DFT results

Within r2SCAN meta-GGA, Sc₂SnSb [Cmcm, No. 63] is found to have an atomic volume of 24.7 A^3/atom.
HoTi₂Ga₄ [I4/mmm, No. 139] was studied in r2SCAN meta-GGA, where its atomic volume equals 17.5 A^3/atom.
Within r2SCAN+U+rVV10, Cr₆O₁₁ [P1̄, No. 2] is found to have an atomic volume of 9.6 A^3/atom.
rubidium difluorophosphate [Pnma, No. 62] was studied in r2SCAN meta-GGA, where its atomic volume equals 16.8 A^3/atom. In experiments on it, the volume is 17.12 Å³/atom (diffraction).
Within r2SCAN meta-GGA, AlB [R3m] is found to have an atomic volume of 11.1 A^3/atom.
Within r2SCAN meta-GGA, Nb₃Co₂Si [Fd3̄m, No. 227] is found to have an atomic volume of 14.4 A^3/atom.
Within r2SCAN meta-GGA, CaAg₄Al₂ [I4/mmm, No. 139] is found to have an atomic volume of 18.5 A^3/atom.
Within r2SCAN meta-GGA, CaZr(BO3)2 [R-3] is found to have an atomic volume of 11.3 A^3/atom.
ZrTi₂N [Cmmm, No. 65] was studied in r2SCAN meta-GGA, where its atomic volume equals 15.1 A^3/atom.
Fe₄Al₃Si [P4/mmm, No. 123] was studied in r2SCAN meta-GGA, where its atomic volume equals 11.9 A^3/atom.
AlCr₂S₄ [Fd3̄m, No. 227] was studied in r2SCAN meta-GGA, where its atomic volume equals 18.1 A^3/atom.
Within r2SCAN meta-GGA, FeAl6Si2 [P-62m] is found to have an atomic volume of 15.2 A^3/atom.
Within r2SCAN+U, RaCoF₆ [R3̄m, No. 166] is found to have an atomic volume of 14.3 A^3/atom.
SrNi₂GeAs [I4mm, No. 107] was studied in DFT (PBEsol), where its atomic volume equals 17.2 A^3/atom.
Sr₄Fe₆O₁₃ [Iba2, No. 45] was studied in r2SCAN+U, where its atomic volume equals 12.7 A^3/atom. As measured, it has a volume of 12.73 Å³/atom (diffraction).
CoTeO4 [P21/c] was studied in r2SCAN meta-GGA, where its atomic volume equals 11.1 A^3/atom.
MoRu₂ [Cmcm, No. 63] was studied in r2SCAN meta-GGA, where its atomic volume equals 14.2 A^3/atom.
Within r2SCAN meta-GGA, Pt₅ZnGa₂ [Cmmm, No. 65] is found to have an atomic volume of 14.7 A^3/atom.
KSr4(BO3)3 [Ama2] was studied in r2SCAN meta-GGA, where its atomic volume equals 13.4 A^3/atom. Experiment gives it a volume of 13.34 Å³/atom (296 K, diffraction).
Within r2SCAN meta-GGA, stannite-type CuZn₂InS₄ is found to have an atomic volume of 20.4 A^3/atom.
Within r2SCAN+rVV10, SrCl₂F₈ [I422, No. 97] is found to have an atomic volume of 15.5 A^3/atom.
K3O(NO2) [I4cm] was studied in r2SCAN meta-GGA, where its atomic volume equals 19.0 A^3/atom. As measured, it has a volume of 19.74 Å³/atom (diffraction).
Within rev-vdW-DF2, AlGeSe₃ [R3̄, No. 148] is found to have an atomic volume of 23.4 A^3/atom.
Within r2SCAN meta-GGA, Sm2Mn2Fe15 [R-3m] is found to have an atomic volume of 14.2 A^3/atom.